Simulation summary

With DFT-PBEsol, we obtain for AlAs2Ga2Sb (Imm2) a longitudinal wave velocity of the polycrystalline aggregate of 4.776 km/s, a transverse sound velocity v_t of the polycrystalline aggregate of 2.736 km/s and a Debye temperature from elastic wave velocities of 310.4 K.
With DFT-PBEsol, we obtain for InKSn (F-43m) a longitudinal wave velocity of the polycrystalline aggregate of 3.144 km/s, a transverse sound velocity v_t of the polycrystalline aggregate of 1.782 km/s and a Debye temperature from elastic wave velocities of 184.6 K.
With MACE-MPA-0 (machine-learned potential), we obtain for rock-salt BTi a longitudinal wave velocity of the polycrystalline aggregate of 8.691 km/s, a transverse sound velocity v_t of the polycrystalline aggregate of 4.833 km/s and a Debye temperature from elastic wave velocities of 712.5 K. When BTi (Pnma) is measured, the Debye temperature is 662 K (calorimetric, traces of TiB2, low-temperature specific heat).
Calculations on AsMnPt (F-43m) with PET-OMat-S (machine-learned potential) yield a longitudinal wave velocity of the polycrystalline aggregate of 3.886 km/s, a transverse sound velocity v_t of the polycrystalline aggregate of 1.668 km/s and a Debye temperature from elastic wave velocities of 213.8 K.
With PET-OMAD-S (machine-learned potential), we obtain for cubic Laves phase Al2Y a longitudinal wave velocity of the polycrystalline aggregate of 6.101 km/s, a transverse sound velocity v_t of the polycrystalline aggregate of 3.737 km/s and a Debye temperature from elastic wave velocities of 454.2 K. As measured, it has a Debye temperature of 289 K (MgCu2 type, from Bloch-Grüneisen fit to resistivity, Bloch-Grüneisen resistivity fit).
Calculations on diamond (C) with DFT (LDA) yield a longitudinal wave velocity of the polycrystalline aggregate of 18.14 km/s, a transverse sound velocity v_t of the polycrystalline aggregate of 12.24 km/s and a Debye temperature from elastic wave velocities of 2248 K. Experimentally, it has a longitudinal speed of sound of 18 km/s (diamond, 293 K), a transverse speed of sound of 12.35 km/s (295 K, Voigt-Reuss-Hill average of measured elastic constants) and a Debye temperature of 2230 K (diamond, limit as T approaches 0 K).
With DFT-PBE, we obtain for GaSb (cell parameters taken from GaBi) a longitudinal wave velocity of the polycrystalline aggregate of 3.505 km/s, a transverse sound velocity v_t of the polycrystalline aggregate of 2.276 km/s and a Debye temperature from elastic wave velocities of 230.7 K. In experiments on unstrained GaSb (F-43m), the longitudinal speed of sound is 4.26 km/s (298 K), the transverse speed of sound is 2.52 km/s and the Debye temperature is 265 K.
Calculations on L12 Pd3Sc (cell parameters taken from LuPd3) with PET-MAD-S 1.6 (machine-learned potential) yield a longitudinal wave velocity of the polycrystalline aggregate of 4.219 km/s, a transverse sound velocity v_t of the polycrystalline aggregate of 2.256 km/s and a Debye temperature from elastic wave velocities of 293.9 K.
With DFT-r2SCAN, we obtain for zinc-blende SiGe (F-43m) a longitudinal wave velocity of the polycrystalline aggregate of 6.595 km/s, a transverse sound velocity v_t of the polycrystalline aggregate of 4.047 km/s and a Debye temperature from elastic wave velocities of 479.8 K.
Calculations on Pd with GFN1-xTB (tight binding) yield a longitudinal wave velocity of the polycrystalline aggregate of 3.864 km/s, a transverse sound velocity v_t of the polycrystalline aggregate of 1.064 km/s and a Debye temperature from elastic wave velocities of 144.0 K. In experiments on it, the longitudinal speed of sound is 4.64 km/s (cubic, 0 K), the transverse speed of sound is 1900 m/s (fcc) and the Debye temperature is 271 K (calorimetric).
With PET-MAD-S 1.6 (machine-learned potential), we obtain for B2 GaRu (Pm-3m) a longitudinal wave velocity of the polycrystalline aggregate of 5.244 km/s, a transverse sound velocity v_t of the polycrystalline aggregate of 2.703 km/s and a Debye temperature from elastic wave velocities of 378.7 K.
Calculations on O4SiTi (F-43m) (F-43m symmetry prior to optimization) with SevenNet-0 (machine-learned potential) yield a longitudinal wave velocity of the polycrystalline aggregate of 9.002 km/s, a transverse sound velocity v_t of the polycrystalline aggregate of 3.632 km/s and a Debye temperature from elastic wave velocities of 444.6 K.
Calculations on rock-salt InN with revPBE yield a longitudinal wave velocity of the polycrystalline aggregate of 5.803 km/s, a transverse sound velocity v_t of the polycrystalline aggregate of 3.352 km/s and a Debye temperature from elastic wave velocities of 469.2 K. Measurements on InN (P63mc) find a Debye temperature of 660 K (298 K).
With EAM (force field), we obtain for NiW3 (Pm-3m) a longitudinal wave velocity of the polycrystalline aggregate of 3.665 km/s, a transverse sound velocity v_t of the polycrystalline aggregate of 1.678 km/s and a Debye temperature from elastic wave velocities of 224.1 K.
Calculations on AgPt3 (Pm-3m) with EAM (force field) yield a longitudinal wave velocity of the polycrystalline aggregate of 4.245 km/s, a transverse sound velocity v_t of the polycrystalline aggregate of 1.843 km/s and a Debye temperature from elastic wave velocities of 251.0 K.
With rev-vdW-DF2, we obtain for cubic perovskite SrTaO3 (Pm-3m) a longitudinal wave velocity of the polycrystalline aggregate of 6.208 km/s, a transverse sound velocity v_t of the polycrystalline aggregate of 3.319 km/s and a Debye temperature from elastic wave velocities of 468.3 K.
Calculations on Ni7Ru (Fm-3m) with MACE-MPA-0 (machine-learned potential) yield a longitudinal wave velocity of the polycrystalline aggregate of 6.091 km/s, a transverse sound velocity v_t of the polycrystalline aggregate of 3.225 km/s and a Debye temperature from elastic wave velocities of 477.2 K.
With MACE-MPA-0 (machine-learned potential), we obtain for NZr (Fm-3m) (cell parameters taken from TiN) a longitudinal wave velocity of the polycrystalline aggregate of 10.24 km/s, a transverse sound velocity v_t of the polycrystalline aggregate of 4.825 km/s and a Debye temperature from elastic wave velocities of 762.6 K. In experiments on unstrained NZr (B1, Fm-3m), the Debye temperature is 515 K (calorimetric, computed per mole of metal atoms, not per mole of all atoms, low-temperature specific heat).
With DFT (LDA), we obtain for Ge a longitudinal wave velocity of the polycrystalline aggregate of 5.061 km/s, a transverse sound velocity v_t of the polycrystalline aggregate of 3.026 km/s and a Debye temperature from elastic wave velocities of 352.5 K. As measured, Ge (Fd-3m) has a longitudinal speed of sound of 5.41 km/s, a transverse speed of sound of 3.2 km/s (cubic) and a Debye temperature of 374 K (compiled low-temperature limit).
Calculations on BaFH (F-43m) with PET-MAD-S 1.6 (machine-learned potential) yield a longitudinal wave velocity of the polycrystalline aggregate of 4.192 km/s, a transverse sound velocity v_t of the polycrystalline aggregate of 2.421 km/s and a Debye temperature from elastic wave velocities of 294.4 K.
With GFN1-xTB (tight binding), we obtain for NaCl-type AsB a longitudinal wave velocity of the polycrystalline aggregate of 6.608 km/s, a transverse sound velocity v_t of the polycrystalline aggregate of 3.644 km/s and a Debye temperature from elastic wave velocities of 535.8 K. In experiments on AsB (zincblende, F-43m), the Debye temperature is 800 K.
With MACE-MPA-0 (machine-learned potential), we obtain for rock-salt HfN a longitudinal wave velocity of the polycrystalline aggregate of 5.757 km/s, a transverse sound velocity v_t of the polycrystalline aggregate of 3.061 km/s and a Debye temperature from elastic wave velocities of 449.2 K. Experiment gives HfN (Fm-3m) a Debye temperature of 291 K (NaCl type, 298 K, diffraction, X-ray Debye-Waller factors).
Calculations on Hf4Hg3O12Sn (Im-3) with MACE-MPA-0 (machine-learned potential) yield a longitudinal wave velocity of the polycrystalline aggregate of 4.987 km/s, a transverse sound velocity v_t of the polycrystalline aggregate of 2.416 km/s and a Debye temperature from elastic wave velocities of 340.5 K.
With SevenNet-l3i5 (machine-learned potential), we obtain for Ba2TaTiO6 (Fm-3m) a longitudinal wave velocity of the polycrystalline aggregate of 5.864 km/s, a transverse sound velocity v_t of the polycrystalline aggregate of 3.306 km/s and a Debye temperature from elastic wave velocities of 457.2 K.